Task: estimate the HSEsol, of the electrons alone, at long wavelengths result for GaAl3As4 (P-43m).
Answer: Δn 0.000 and index of refraction (n) 2.970
When Al0.75Ga0.25As (alloy, F-43m) is measured, the refractive index is 3.027 (film, at 1550 nm, m-line grating coupling).

Task: estimate the r²SCAN, quasi-harmonic to first order result for Zr8GeSi7 (P-1).
Answer: mean linear CTE (300–1000 K, r2SCAN) 8.37 ppm/°C, r2SCAN thermal pressure coefficient at 300 K 3.30 MPa/K, coefficient of thermal expansion αa in the a direction at 300 K calculated with r2SCAN 7.8 ppm/°C, axial thermal expansivity along b at T = 300 K from r²SCAN 7.8 ppm/°C and αc (300 K, r²SCAN) 7.4 ppm/°C

Task: estimate the HSE06 hybrid DFT result for KGd2CuS4 (Cmcm).
Answer: phonon mean-free-path at a normalised accumulated thermal conductivity of 0.5 at 300 K (Peierls–Boltzmann equation, HSE06) 33.4 nm and four-phonon scattering fraction for heat-carrying phonons at 300 K (BTE, HSE06) 14.2 %

Q: What does r2SCAN meta-GGA give for MgBe13 (Fm-3c)?
A: The volume is 9.2 Å³/atom.

Q: What does r²SCAN, for the best-conducting or the mean polarisation give for La4Ge2Bi (I-42d) (remark: above a zero of ε1 at 0.52 eV that is too damped to count)?
A: The lowest plasmon energy for the electric field along the most conductive direction or averaged over directions is 12.88 eV.

Task: estimate the r2SCAN meta-GGA result for BeInGaSe4 (I-4).
Answer: shear modulus μ 27 GPa and tensile modulus 68 GPa

Task: estimate the r2SCAN meta-GGA result for the Sc2Cu17 (10-14) surface (R-3m).
Answer: E_surf 1.64 J/m2

Task: estimate the r²SCAN+U+rVV10 result for delafossite silver iron oxide (R-3m).
Answer: shear modulus μ 39 GPa and tensile modulus 109 GPa

Task: estimate the r2SCAN meta-GGA result for V12O29 (C2/m).
Answer: crystallographic density Dx 3.59 g/cm3, energy above the convex hull of competing phases 28 meV atom⁻¹, cohesive energy of the solid 5.85 eV atom⁻¹ and N(EF) 0.12 per eV per atom

Q: What does r²SCAN+rVV10 give for the MgCd2Te3 (010) surface (Imm2)?
A: The ionization energy is 5.84 eV.

Q: What does Boltzmann equation in the hybrid HSE06, with Al's mass set to 52 give for Mg2Al3CrS8 (R-3m) (temperature: 300, mass of: Al, mass: 52.0) (remark: without scattering by spins)?
A: The orientationally averaged κph at T = 300 K from the BTE with HSE06 force constants and an artificial mass for one element is 10.69 W/m·K, the κL along the highest-κL direction with one element's mass modified (BTE, HSE06, 300 K) is 11.53 W/m·K, the smallest eigenvalue of κ_lat (HSE06, phonon BTE, T = 300 K, one element's mass altered) is 10.26 W/m·K, the HSE06 BTE anisotropy factor of κ_lat (max/min over directions) at T = 300 K with the mass of one atomic species changed is 1.12, the directionally averaged lattice thermal conductivity of the isotopically pure crystal at 300 K from the Boltzmann transport equation using HSE06, with an altered atomic mass for one element is 10.75 W/m·K and the a-axis lattice thermal conductivity at 300 K (BTE, HSE06, atomic mass of one element modified) is 10.26 W/m·K.

Q: What does r2SCAN meta-GGA give for ScPdSn (P-62c)?
A: The crystallographic density Dx is 7.69 g/cm3, the energy above the convex hull of competing phases is -37 meV atom⁻¹, the cohesive energy of the solid is 4.66 eV atom⁻¹ and the N(EF) is 0.33 per eV per atom.

Task: estimate the r2SCAN meta-GGA result for Ba2MnZn2Sb2O2 (I4/mmm).
Answer: heat of formation -1.44 eV atom⁻¹

Q: What does r2SCAN meta-GGA give for lanthanum oxide bromide (P4/nmm)?
A: The shear modulus μ is 28 GPa and the tensile modulus is 68 GPa.

Q: What does G0W0 with the Bethe-Salpeter equation (from r²SCAN) give for Mg2Ge3O8 (C2/m) (remark: estimated for the indirect exciton, with the direct one at 6.23 eV)?
A: The calculated optical gap E_opt from G_0W_0 plus the Bethe-Salpeter equation is 5.95 eV.

Task: estimate the r²SCAN+U with independent particles and HSE06's gap result for Fe9O10 (P-1) (gap: HSE06, wavelength: 496, thickness: 200).
Answer: abs. coeff. (496 nm) 3.85 per μm, theoretical maximum solar cell efficiency for a film 200 nm thick 21.2 % and independent-particle electronic dielectric constant 5.32

Task: estimate the r2SCAN meta-GGA result for the (10-13) surface of LaCuSi (P63/mmc).
Answer: E_surf 1.22 J/m2

Task: estimate the r2SCAN meta-GGA result for Au2MnAl (Fm-3m) (remark: the magnetic order is undecided).
Answer: total magnetic moment per atom 1.03 Bohr magnetons per atom
As measured, it has a saturation moment per atom of 1.05 μB (L2_1).

Q: What does Boltzmann equation in PET-MAD, on a structure that the potential relaxed and DFT didn't give for magnesium silicon nitride (Pna21) (temperature: 300)?
A: The proportion of lattice thermal conductivity due to interband phonon tunnelling at 300 K (Boltzmann transport, machine-learned interatomic potential) is 0.69 %, the 4-phonon scattering normalised by total scattering for heat-transporting modes at 300 K (phonon Boltzmann equation, MLFF) is 2.0 %, the MLIP-BTE mean free path Λ50 at 50% thermal conductivity accumulation at 300 K is 180.7 nm, the lattice thermal conductivity along the a axis at 300 K from the Boltzmann transport equation with a machine learning interatomic potential is 46.32 W/m·K, the b-axis lattice thermal conductivity at 300 K (machine-learned interatomic potential, phonon BTE) is 49.91 W/m·K and the lattice thermal conductivity κL in the c direction at 300 K from the phonon BTE with a machine learning interatomic potential is 49.47 W/m·K.

Task: estimate the r2SCAN meta-GGA result for the double perovskite NaLaMgWO6 (20-1) surface (C2/m).
Answer: E_surf 1.09 J/m2

Q: What does r2SCAN meta-GGA give for the Ti4Ta2C5 (10-1) surface (C2/m)?
A: The WF is 3.76 eV.

Q: What does r²SCAN+rVV10 give for the (010) surface of CsAuTe (Pmma)?
A: The E_surf is 0.33 J/m2.

Q: What does r2SCAN meta-GGA give for Ti4VGe3 (P6322)?
A: The shear modulus μ is 87 GPa and the tensile modulus is 217 GPa.

Task: estimate the Meep, on r²SCAN with the gap of HSE06 result for Ba2Sn (Pnma).
Answer: wire-grid polarizer extinction ratio at 248 nm 13.0 dB and WGP transmission T (λ = 248 nm) 38 %

Task: estimate the HSEsol, of the electrons alone, at long wavelengths result for K2HgSnSe4 (I-42m).
Answer: Δn 0.436 and index of refraction (n) 2.387

Q: What does r2SCAN meta-GGA give for CuAlTe2 (I-42d)?
A: The a-axis lattice thermal conductivity at 300 K (r2SCAN, phonon BTE) is 9.90 W/m·K, the κph(300 K) parallel to b from the Peierls–Boltzmann equation at the r²SCAN level is 9.90 W/m·K, the c-axis lattice thermal conductivity at 300 K from the Boltzmann transport equation with r2SCAN is 9.76 W/m·K, the Λ at κ_cum/κL = 0.5 (r2SCAN phonon BTE, 300 K) is 150.1 nm, the average LTC at 300 K excluding isotope scattering, from r2SCAN Boltzmann transport calculations is 10.08 W/m·K and the four-phonon scattering rate of heat-carrying phonons normalized to their total rate at 300 K (Boltzmann equation, r2SCAN functional) is 16.0 %.
Measurements on it find a thermal conductivity of 0.032 W/(cm K) (chalcopyrite) and a thermal conductivity of 5.6 W/(m K) (300 K, less the electrons' part).

Q: What does r2SCAN meta-GGA give for Ca2Pd6Be (Fm-3m)?
A: The λ × mean-squared phonon energy is 71.6 meV² and the logarithmic moment ω_log of the Eliashberg spectral function at the r2SCAN level, after any spin-orbit correction is 14.0 meV.

Task: estimate the r2SCAN meta-GGA result for CuHg2BS4 (I-4).
Answer: volume 19.3 Å³/atom

Task: estimate the optB86b-vdW result for BaBiSe2F (P4/nmm).
Answer: volume 27.0 Å³/atom

Task: estimate the phonons alone in r²SCAN, at 300 K result for Ni3PdSi4 (P21/m).
Answer: r2SCAN electron mean free path at 300 K 10.1 nm

Q: What does r2SCAN meta-GGA give for CaNiSn3 (I4mm)?
A: The crystallographic density Dx is 6.36 g/cm3, the energy above the convex hull of competing phases is 54 meV atom⁻¹, the cohesive energy of the solid is 3.64 eV atom⁻¹ and the N(EF) is 0.32 per eV per atom.

Q: What does r2SCAN meta-GGA give for Zn2TeO5 (C2/c)?
A: The lattice thermal conductivity along the most conductive direction at 300 K (BTE, r2SCAN) is 4.12 W/m·K and the r2SCAN isotope effect P = (κ_pure − κ_nat)/κ_nat on the lattice thermal conductivity at 300 K is 0.6 %.